Computed values

1. CO8SiSn2 (Cmmm): DFT (PBE) calculated E_g (direct) 0.340 eV
2. HfO4Ti (I-4m2), under biaxial strain of +1% in the (001) plane: HSE06 hybrid DFT calculated E_g (direct) 4.025 eV
3. wurtz-stannite CdLi2S4Sn, under biaxial strain of +2.4% in the (001) plane: PBE0@PBE calculated E_g (direct) 3.516 eV; vs measured: unstrained CdLi2S4Sn (Pmn21): optical gap 3.26 eV (diffuse-reflectance spectroscopy)
4. RbInTi2O6 (I-42m), at 4 GPa: DFT (PBE) calculated E_g (direct) 1.759 eV
5. Ba4Cl7I (Pm): HSE06@PBE calculated E_g (direct) 5.191 eV
6. SnSi2O6 (C222): PBE0@PBE calculated E_g (direct) 5.919 eV
7. ScGe2SbTe5 (P3m1), -0.75% biaxial strain in the (0001) plane: rev-vdW-DF2 calculated E_g (direct) 0.436 eV
8. Y2ScInN4 (C2/m): DFT (PBEsol) calculated E_g (direct) 1.377 eV
9. YScGa4N6 (Cm): DFT (PBEsol) calculated E_g (direct) 2.569 eV
10. Sb2AlGaN4 (Pm): HSE06@PBE calculated E_g (direct) 1.322 eV
11. La2PbS4 (I-42d), -2.4% equibiaxial strain in (110), other strain components zero: PBE0@PBE calculated E_g (direct) 3.928 eV
12. Na2O3Sn (Cmcm): HSE06@PBE calculated E_g (direct) 3.708 eV; vs measured: Na2O3Sn (C2/c): band gap 4.2 eV (powder, diffuse reflectance at room temperature)
13. CdSeTeZn (R3m): HSE06 hybrid DFT calculated E_g (direct) 0.925 eV
14. Ge9Si (I-4m2), +2.4% equibiaxial strain in (001), other strain components zero: HSE06 hybrid DFT calculated E_g (direct) 0.447 eV
15. Ba2O6SnTi (P4/mmm), uniaxial strain ε = -2.4% along [001]: DFT (PBE) calculated E_g (direct) 2.782 eV
16. C2HfSi (P63mc): WC calculated E_g (direct) 0.995 eV
17. Sr2CrN3 (P-1), at 6 GPa: DFT (PBEsol) calculated E_g (direct) 0.644 eV
18. AlInN2 (Cm), -2.25% strain along [010], no Poisson relaxation: DFT (PBEsol) calculated E_g (direct) 1.252 eV; vs measured: Al0.5In0.5N (alloy, wurtzite, P63mc): optical gap 2.56 eV (film, sputtered on sapphire, degenerate n-type 10^20-10^21 cm-3, Burstein-Moss shifted)
19. HfZrO4 (P4/nbm): r2SCAN meta-GGA calculated E_g (direct) 4.415 eV
20. Al5GaP2Sb4 (Cm), uniaxial strain ε = +4.5% along [010]: DFT (PBEsol) calculated E_g (direct) 0.260 eV
21. GeSe, sheet: r2SCAN meta-GGA calculated E_g (direct) 1.035 eV
22. 6H-SiC (P63mc), started as P63mc (form 2): rVV10 calculated E_g (direct) 3.302 eV; vs measured: SiC (cubic, F-43m): smallest direct gap 6.0 eV (300 K)
23. Ga4Se3Te (P3m1): GW (G0W0 from PBEsol) calculated E_g (direct) 1.192 eV
24. GeHfO8PbSi (P2): GW (G0W0 from PBE) calculated E_g (direct) 2.663 eV